Calculated properties

At the DFT (PBE) level, ordered Hf₀.₅Ti₀.₅O₂ [Pmmn] (at 10 GPa) shows a mean atomic volume of 10 Å^3/atom.

According to DFT (PBE), La₂SSe₂ [P-6m2] has a mean atomic volume of 35 Å^3/atom.

As measured, unstrained MgS (Fm-3m) has a volume of 17.61 Å³/atom (diffraction). At the DFT (LDA) level, MgS [P6₃mc] (-1.2% biaxial strain in the (0001) plane) shows a mean atomic volume of 22 Å^3/atom.

As measured, KAgO (I4/mmm) has a volume of 22.40 Å³/atom (diffraction). At the PBE+D3(BJ) level, KAgO [I4/mmm] shows a mean atomic volume of 22 Å^3/atom.